Simulation summary

| Compound | Space group | Case | Method | Remark | Result | experiment |
|---|---|---|---|---|---|---|
| monoclinic Zn₆SSe₅ | Cm, #8 | (010) surface plane, 18.1 Å thick layer | GGA-PBE | - | EA 4.16 eV | - |
| TlSbPF | R3m | Ge substituting for Sb, 1 in 7 | GGA-PBE | - | lattice constant a 3.851 angstrom; c lattice constant 22.99 angstrom; average distance from the dopant site to its 3 nearest neighbors 2.471 angstrom; per-atom volume change ΔV/V0 -4.740 % | - |
| orthorhombic ordered TaAs₀.₅P₀.₅ | Imm2, #44 | substitutional Ge impurity at the P site (Ge(P)), on 1 of 9 sublattice sites | r²SCAN | doubtful: it includes the strain energy of another functional's geometry | energy of substitution 1.76 eV | - |
| L12 MnPt₃ | - | (111) surface plane, 11.2 Å thick layer | optB86b-vdW | doubtful | density of electronic states g(E) within roughly 0.2 eV on either side of the Fermi level 0.928 states/eV per atom | - |
| monoclinic ZrSi₂GeO₈ | P2/m, #10 | - | GGA-PBE | - | electron effective mass 0.63 m_0 | - |
| GaP | - | - | GFN1-xTB (tight binding) | - | mean atomic volume 22.5 Å^3/atom | volume 20.24 Å³/atom (diffraction) |
| ilmenite NiTiO₃ | R3̄, #148 | (0001) surface plane, 9.0 Å thick layer | GGA-PBE | not the ground state | calculated band-gap energy 0.82 eV | - |
| trigonal AgCuI₂ | P3m1, #156 | (112̄0) surface plane, 6.5 Å thick layer | GGA-PBEsol | - | ionization energy 5.35 eV | - |